DFT results

Measurements on MoSeS (P3m1) find a band gap of 1.96 eV (film, 1 layer, 13 K, scanning tunnelling spectroscopy). At the HSE06@PBE level, 3R-molybdenum sulfide selenide shows a calculated E_gap of 1.10 eV.